Computed values

CuInSnO4 [Imma]
functional: DFT (r2SCAN)
magnetic moment: 0.04 μB/atom

TiMo3N2(010) [Imm2, orthorhombic], 6.3 Å film
functional: DFT (r2SCAN)
density of states within about 0.2 eV of the Fermi level: 0.560 states/eV per atom

B2 LiHg(110), 11.5 Å film
functional: DFT (r2SCAN)
surface energy: 0.58 J/m2

AgP2BiSe6 [R-3, rhombohedral], free-standing 2D crystal, 1 layer
functional: r²SCAN+D3(BJ)
remark: doubtful
ionization potential: 5.84 eV

CsZnBAsPO8 [P1]
functional: DFT (PBE)
remark: doubtful: it includes the strain energy of another functional's geometry
energy of mixing from CsZnBP2O8 and CsZnBAs2O8 in the P-1 structure: 3.558 meV/atom

TiMoS3Te [P3m1]
functional: rev-vdW-DF2
remark: doubtful
density of states within about 0.4 eV of the Fermi level: 0.484 states/eV per atom

SnSe2, neutral antisite Se on the Sn sublattice (Se_{Sn}) in a sheet, 36-atom cell
functional: DFT (PBE)
calculated widest gap near the Fermi level: 0.775 eV
calculated gap between filled and empty levels: 0.775 eV

ordered MoSe1.25S0.25Te0.5, free-standing 2D crystal
functional: LAK
remark: doubtful: it includes the strain energy of another functional's geometry
formation energy: -0.55 eV/atom

Ba2PdO3(010) [Immm, orthorhombic], 8.3 Å film
functional: DFT (PBE)
surface energy: 0.79 J/m2

alpha-quartz SiO2
functional: DFT (r2SCAN)
calculated smallest direct gap: 6.769 eV
experiment: SiO2 (P42/mnm): optical gap 8.75 eV (single crystal, 290 K, optical absorption threshold)

GeSSe, neutral Ge-site vacancy (V_{Ge}) in a sheet, 48-atom cell, from the pure elements
functional: DFT (PBE)
formation energy: 1.67 eV

ordered AlAs0.5P0.5 [P-4m2, tetragonal], neutral Li interstitial (Li_{i}), 64-atom cell
functional: DFT (PBE)
calculated widest gap near the Fermi level: 1.145 eV
calculated gap between filled and empty levels: 0.000 eV

ordered Cd0.5Hg0.5S0.5Te0.5(11-20) [R3m, rhombohedral], 6.6 Å film
functional: DFT-LDA
electron affinity: 4.46 eV

pyrite-type SnO2(001) [Pa-3, cubic], 7.7 Å film
functional: DFT (PBEsol)
mean distance to the nearest neighbour: 2.014 Å
distance between the film's outermost nuclei: 6.823 Å
shortest distance between two atoms: 1.970 Å

cubic Laves phase MgCu2, Li substituting for Cu (Li_{Cu}), 1 in 16
functional: DFT (PBE)
density of states within about 0.4 eV of the Fermi level: 0.382 states/eV per atom

CoCuGe2 [Pmn21], (100) surface, 5.2 Å film
functional: vdW-DF2
density of states within about 0.2 eV of the Fermi level: 0.527 states/eV per atom

CoNiB2(100) [Pmn21, orthorhombic], 8.9 Å film
functional: DFT-LDA
work function: 5.50 eV

NbSnS4 [P3m1, trigonal], neutral S self-interstitial (S_{i}), 24-atom cell, from the pure elements
functional: PBE+D3(BJ)
formation energy: 0.86 eV

ordered Sb2Se1.5Te1.5 [Pm, monoclinic]
functional: MACE-MPA-0+D3(BJ) (machine-learned potential)
shear modulus (Hill average): 17.14 GPa
Young's modulus (Hill average): 44.51 GPa
Poisson's ratio (Hill average): 0.298

ordered In0.25Ga0.25Al0.5N [P-42m, tetragonal], neutral N self-interstitial (N_{i}), 64-atom cell, from the pure elements
functional: r²SCAN+rVV10
remark: doubtful: it includes the strain energy of another functional's geometry
formation energy: 3.70 eV

MoVSeTe3 [P3m1, trigonal], Sb substituting for Te (Sb_{Te}) (site 1 of 3), 1 in 12
functional: MACE-MPA-0 (machine-learned potential)
remark: doubtful: it includes the strain energy of another functional's geometry
substitution energy: 1.04 eV

Si2CGe [R3m], P substituting for Ge, 25% P
functional: GFN1-xTB (tight binding)
density of states within about 0.4 eV of the Fermi level: 0.390 states/eV per atom

SrPtAs [P63/mmc, hexagonal]
functional: DFT (PBE)
formation energy: -1.01 eV/atom

CoAuSi2 [Pmn21]
functional: DFT (PBE)
density of states within about 0.2 eV of the Fermi level: 0.373 states/eV per atom